{"compound": "In4Ga3Sb7", "space_group": "R3", "system": "Te_Sb (site 2 of 3), 1 out of 14", "method": "HSE06", "remark": "doubtful", "substitution energy [eV]": 0.48}
{"compound": "Mg3Y3ZnSi2", "space_group": "P-62m", "method": "PBEsol", "calculated band gap [eV]": 0.00}
{"compound": "Cu2HgGeS3Se", "space_group": "Cm", "system": "Ga_Hg, 1 out of 4", "method": "HSE06", "calculated widest gap near the Fermi level [eV]": 0.690, "calculated gap between filled and empty levels [eV]": 0.000}
{"compound": "MoNi4", "space_group": "I4/m", "lab value": "band gap = 0 eV (metallic, no gap)", "method": "AM05", "calculated band gap [eV]": 0.00}
{"compound": "Sr2Cu2SSeF2", "space_group": "P4mm", "system": "S_Cu[0], supercell size: 32 atoms", "method": "r²SCAN+D3(BJ)", "calculated widest gap near the Fermi level [eV]": 1.747, "calculated gap between filled and empty levels [eV]": 0.034}
{"compound": "BaPd2Ag4", "space_group": "I4/mmm", "method": "SevenNet-l3i5 (machine-learned potential)", "remark": "without LO-TO splitting", "top optical phonon [cm⁻¹]": 172}
{"compound": "NbCo3C4", "space_group": "Pm-3m", "method": "PET-OMat-S (machine-learned potential)", "shear modulus (Hill average) [GPa]": 105.1, "Young's modulus (Hill average) [GPa]": 277.3, "highest zone-centre vibration of the computed cell [cm⁻¹]": 753.2, "Poisson's ratio (Hill average)": 0.319, "longitudinal speed of sound in a polycrystal [km/s]": 7.406, "transverse speed of sound in a polycrystal [km/s]": 3.815}
{"compound": "ordered Ga0.6Al0.4P0.2As0.8(010) slab", "space_group": "Cm", "system": "6.0 Å slab", "method": "LDA", "remark": "doubtful: it includes the strain energy of another functional's geometry", "surface energy [J/m²]": 0.92}